Computed values

monoclinic Sr5N2Se2 [C2/m], 2 GPa by HSE06 => cell parameter a 13.92 Å, lattice parameter b 5.031 Å, unit-cell edge length c 7.912 Å, volumetric mass density 4.529 g/cc, avg. NN distance rNN 2.640 Å, shortest center-to-vertex distance in the N coordination polyhedron 2.456 Å
orthorhombic Ni3Se [Cmcm], in the unit cell of Pd3Se by PBEsol => electronic density of states near the Fermi level (within about 0.2 eV) 1.751 states/eV per atom, degree of spin polarisation around EF -10.68 %, largest on-site spin moment 0.047 μ_B
monoclinic Mo2ReSnS8 [Pm] by rVV10 => V/N 19.8 Å^3/atom
orthorhombic Mg2Pt4B [Cmmm], -3% isotropic strain within the (001) plane by HSE06 (remark: doubtful: differences from other cells or methods may come from unequal k-meshes, smearings or other settings) => electronic density of states near the Fermi level (within about 0.2 eV) 0.218 states/eV per atom
Pb5STe4 [R-3m] by PBEsol => me* 0.12 m_0
RbK3I4 [Cmmm] by evGW@r2SCAN => calculated min. direct gap 6.981 eV
dry ice (carbon dioxide) by rVV10 (remark: doubtful: two programs disagree under rVV10) => V/N 13.9 Å^3/atom [experiment: volume = 14.82 Å³/atom (150 K, diffraction)]
monoclinic P4SO6 [P2_1/c] by LDA => me* 1.49 m_0
monoclinic C13H10N4Te5 [C2] by rVV10 => heat of formation 0.12 eV per atom
tetragonal YIr2Ge2 [P4/nmm] by PBEsol => B0 177 GPa
monoclinic C2H4N2Se2 [P2_1/c], 2 GPa by DD-r2SCANH => calculated min. direct gap 3.337 eV
BaCuSnF6 [C2] by r²SCAN => photon energy at which the absorption coefficient reaches 10 μm⁻¹ 4.136 eV, reflectance at 589 nm 5.938 %, index of refraction at 589 nm 1.644, extinction coefficient k at 589 nm 0.004, index of refraction at 193 nm 1.211, extinction coefficient k at 193 nm 0.478